Simulation summary

Task: estimate the r2SCAN+rVV10 result for a (010)-oriented surface of CuSn2As3 (space group Cc, no. 9).
Answer: work function 4.7 eV

Q: What does DFT-r2SCAN give for ZnBeO2 (space group Pna21, no. 33) (temperature: 300)?
A: The lattice thermal conductivity along c at 300 K by the Boltzmann equation in r2SCAN is 24.08 W/(m K) and the rise in the lattice thermal conductivity in r2SCAN at 300 K with one isotope of each element is 5.0 %.

Task: estimate the DFT-r2SCAN result for ordered Mg0.5Zn0.5SiP2 (space group I-4, no. 82).
Answer: lattice thermal conductivity in its best direction at 300 K by the Boltzmann equation in r2SCAN 19.50 W/(m K)

Task: estimate the r2SCAN, from the Fermi surface result for KHf3Te6 (space group P-3m1, no. 164).
Answer: mean plasma frequency 2.37 eV

Q: What does PBEsol, at 300 K with vibrations give for TlGaTe2 (space group I4/mcm)?
A: The volume at 300 K with vibrations by PBEsol is 30.25 Å³ per atom.
In experiments on TlGaTe2 (I4/mcm), the volume is 30.48 Å³/atom (diffraction).

Task: estimate the Boltzmann equation in r2SCAN result for CuZn2GaS4 (space group I-42m).
Answer: share of the lattice thermal conductivity that is tunnelling between modes at 300 K by the Boltzmann equation in r2SCAN 1.34 %, ratio of the best direction's lattice thermal conductivity to the worst's at 300 K by the Boltzmann equation in r2SCAN 1.06, lattice thermal conductivity in its worst direction at 300 K by the Boltzmann equation in r2SCAN 15.87 W/(m K), mean width of the phonons, as a share of their frequency, at 300 K by the Boltzmann equation in r2SCAN 2.29 % and mean lattice thermal conductivity at 300 K by the Boltzmann equation in r2SCAN 16.18 W/(m K)

Q: What does the Boltzmann equation for a metal (on r2SCAN's electron-phonon coupling, with PBEsol's spin-orbit correction) give for NbWB3 (space group Cmcm, no. 63)?
A: The mean free path of electrons at 300 K in r2SCAN, with any correction for spin-orbit coupling is 5.2 nm, the phonon-limited resistivity at 300 K in r2SCAN, with any correction for spin-orbit coupling is 21.35 μΩ cm, the resistivity at 300 K of a square wire 8 nm wide in r2SCAN, with any correction for spin-orbit coupling is 22.3 μΩ cm, the Drude lifetime of the electrons at 300 K is 7.28 fs, the ratio of the highest to the lowest resistivity by direction in r2SCAN, with any correction for spin-orbit coupling is 2.84 and the phonon-limited resistivity at 300 K along the best direction in r2SCAN, with any correction for spin-orbit coupling is 14.75 μΩ cm.

Task: estimate the DFT-r2SCAN result for BaZnOSe (space group Cmcm, no. 63).
Answer: bulk modulus 59 GPa